First-principles data

formula & symmetry & system & measured & method & remark & result \\
\hline
chalcopyrite AlAgTe₂ & - & - & a = 6.309, c = 11.85 Å (chalcopyrite, 298 K) & DFT-LDA & - & lattice constant a 6.206 Å; lattice constant c 12.03 Å; density 5.591 g/cm³; mean distance to the nearest neighbour 2.636 Å; shortest distance from Ag to its first shell of neighbours 2.711 Å; longest distance from Ag to its first shell of neighbours 2.711 Å \\
Ca3PF3 & Pm-3m & - & - & GGA-PBEsol & - & lattice constant a 5.228 Å; density 2.419 g/cm³; mean distance to the nearest neighbour 2.614 Å \\
InS & Pnnm & started as P21/c & a = 4.451, b = 10.65, c = 3.946 Å (orthorhombic, single crystal, 275 K, single-crystal X-ray diffraction, on the paper's own axes) & r²SCAN & doubtful & lattice constant a 4.715 Å \\
trigonal Bi₂SbTe₃ & P3m1 & - & - & PBE+D3(BJ) & - & lattice constant a 4.378 Å; lattice constant c 23.79 Å; density 7.758 g/cm³; mean distance to the nearest neighbour 3.071 Å \\